First-principles data

| formula | space group | case | method | remark | result | measured |
|---|---|---|---|---|---|---|
| Mg4HfTiO8 | C2/m | neutral Ti-on-Mg antisite (4-fold site), 28-atom cell | DFT (PBEsol) | doubtful: the moment doesn't fit the electron count, so bands are partly filled on this k-mesh | calculated widest gap near the Fermi level 3.114 eV; calculated gap between filled and empty levels 0.000 eV | - |
| Be2ZnCd3Te6 | P1 | neutral Zn-on-Be antisite (site 2 of 2), 36-atom cell | DFT-LDA | - | calculated widest gap near the Fermi level 1.225 eV; calculated gap between filled and empty levels 1.225 eV | - |
| HgBe3S4 | Cm | substitutional Ga impurity at the Be site (site 1 of 3), 16.7% Ga | DFT (PBE) | - | calculated widest gap near the Fermi level 1.089 eV; calculated gap between filled and empty levels 0.000 eV | - |
| stishovite (SiO2) | P42/mnm | P substituting for O, 1 in 16 | HSE06@PBE | doubtful | calculated widest gap near the Fermi level 2.161 eV | undoped SiO2 (P42/mnm): optical gap 8.75 eV (single crystal, 290 K, optical absorption threshold) |
| InSe | - | substitutional Sn impurity at the In site in a sheet, 1 in 16 | DFT (r2SCAN) | - | calculated widest gap near the Fermi level 1.131 eV; calculated gap between filled and empty levels 0.000 eV | - |
| Si7Ge | Cm | - | HSE06@PBE | - | calculated widest gap near the Fermi level 0.951 eV; calculated gap between filled and empty levels 0.951 eV | - |
| ordered Mg0.5Zn0.5O | Pm | substitutional Sb impurity at the Mg site (site 3 of 3), 1 in 6 | DFT (PBE) | - | calculated widest gap near the Fermi level 1.451 eV; calculated gap between filled and empty levels 0.000 eV | Mg0.5Zn0.5O (alloy): band gap 4.5 eV (film, metastable solid solution) |
| ordered In0.5Ga0.5AlO3 | R3 | - | hybrid DFT (HSE06) | - | calculated widest gap near the Fermi level 4.668 eV; calculated gap between filled and empty levels 4.668 eV | - |
| HfSn3O8 | P2/m | - | HSE06@PBE | - | calculated widest gap near the Fermi level 3.045 eV; calculated gap between filled and empty levels 3.045 eV | - |
| Cs3La3Si2I4 | Cc | substitutional Hf impurity at the La site (site 1 of 3), 1 in 6 | hybrid DFT (HSE06) | doubtful | calculated widest gap near the Fermi level 0.649 eV | - |
| TlI | I4/mmm | under +1% of biaxial strain in the (001) plane | AM05 | - | calculated widest gap near the Fermi level 2.258 eV; calculated gap between filled and empty levels 2.258 eV | unstrained TlI (Cmcm): band gap 2.8 eV |
| ordered GaSe0.25S0.75 | P3m1 | neutral S vacancy (site 2 of 3), under -2.4% of biaxial strain in the (0001) plane, 32-atom cell | PBE+D3(BJ) | - | calculated widest gap near the Fermi level 0.621 eV; calculated gap between filled and empty levels 0.621 eV | - |
| Bi2Se3 | - | substitutional Cl impurity at the Se site (6-fold site) in a sheet, under +1% of biaxial strain in its plane, 16.7% Cl | SCAN | - | calculated widest gap near the Fermi level 0.692 eV; calculated gap between filled and empty levels 0.000 eV | - |
| Sr2H2ClBr | P4mm | - | HSE06@PBE | - | calculated widest gap near the Fermi level 5.035 eV; calculated gap between filled and empty levels 5.035 eV | - |
| Li2ZrWO6 | R3 | neutral antisite Li on the W sublattice, 40-atom cell | DFT (PBEsol) | - | calculated widest gap near the Fermi level 2.502 eV; calculated gap between filled and empty levels 0.000 eV | - |
| WMoSe2Te2 | P3m1 | - | HSE06@PBE | - | calculated widest gap near the Fermi level 1.145 eV; calculated gap between filled and empty levels 1.145 eV | - |
| NbPO5 | P4/nmm | neutral O interstitial, 28-atom cell | hybrid DFT (HSE06) | - | calculated widest gap near the Fermi level 3.651 eV; calculated gap between filled and empty levels 3.651 eV | - |
| InGaSc2N4 | P3m1 | neutral Ga-on-In antisite, 32-atom cell | DFT (PBE) | - | calculated widest gap near the Fermi level 1.419 eV; calculated gap between filled and empty levels 1.419 eV | - |
| ordered Si0.5Ge0.5 | P-6m2 | under +0.8% of biaxial strain in the (0001) plane | DFT (PBEsol) | - | calculated widest gap near the Fermi level 0.299 eV; calculated gap between filled and empty levels 0.299 eV | Si0.5Ge0.5 (alloy, amorphous): optical gap 1.45 eV (film, hydrogenated a-Si,Ge:H, about 50 at.% Ge, glow discharge, Tauc plot) |
| Zn2SiO4 phase II | - | neutral Si vacancy, 28-atom cell | HSE06@PBE | doubtful | calculated widest gap near the Fermi level 1.987 eV | undoped Zn2SiO4 (willemite, R-3): band gap 5.4 eV |
| MoSSe | P-6m2 | - | HSEsol | - | calculated widest gap near the Fermi level 0.975 eV; calculated gap between filled and empty levels 0.975 eV | MoSSe (P3m1): optical gap 1.78 eV (film, 1 layer, 0 K, photoluminescence of the neutral exciton) |
| InAl5P6 | P3m1 | - | PBE0 | - | calculated widest gap near the Fermi level 2.453 eV; calculated gap between filled and empty levels 2.453 eV | - |
| ordered AlAs0.5P0.5 | P3m1 | neutral interstitial Li, 36-atom cell | DFT (PBE) | - | calculated widest gap near the Fermi level 1.690 eV; calculated gap between filled and empty levels 0.000 eV | - |
| trigonal Se | - | - | hybrid DFT (HSE06) | - | calculated widest gap near the Fermi level 1.151 eV; calculated gap between filled and empty levels 1.151 eV | band gap 1.8 eV (grey (trigonal)) |
| La2O3 | C2/m | neutral La vacancy, under -2.4% of biaxial strain in the (10-10) plane, 30-atom cell | DFT-LDA | - | calculated widest gap near the Fermi level 3.638 eV; calculated gap between filled and empty levels 0.000 eV | undoped La2O3 (P-3m1): band gap 6.0 eV (indirect, approximate) |
| cubic Ag2O | Pn-3m | neutral H interstitial, 24-atom cell | r2SCAN+D4 | - | calculated widest gap near the Fermi level 0.243 eV; calculated gap between filled and empty levels 0.000 eV | Ag2O (Pn-3m): optical gap 1.34 eV (roughly, from a Tauc plot that assumes an indirect gap, at an unstated temperature, by diffuse reflectance, on a powder) |
| SnPt2S6 | P-3m1 | neutral Pt self-interstitial, 36-atom cell | HSE06@PBE | - | calculated widest gap near the Fermi level 0.666 eV; calculated gap between filled and empty levels 0.666 eV | - |
| Ga2Al2P3As | R3m | - | PBE0@PBE | - | calculated widest gap near the Fermi level 2.731 eV; calculated gap between filled and empty levels 2.731 eV | - |
| B4 MgS | - | substitutional As impurity at the S site, 6.25% As | HSE06@PBE | - | calculated widest gap near the Fermi level 2.221 eV; calculated gap between filled and empty levels 1.243 eV; net spin moment of the cell 1 μB; largest spin moment on one atom 0.251 μB | - |
| ordered MgS0.75Te0.25 | P3m1 | - | r2SCAN0 | - | calculated widest gap near the Fermi level 3.168 eV; calculated gap between filled and empty levels 3.168 eV | - |
| Sc2Ti2O7 | C2/m | - | r2SCAN+rVV10 | - | calculated widest gap near the Fermi level 4.108 eV; calculated gap between filled and empty levels 4.108 eV | - |
| K2NaCl3 | P-3m1 | - | HSE06@PBE | - | calculated widest gap near the Fermi level 6.270 eV; calculated gap between filled and empty levels 6.270 eV | - |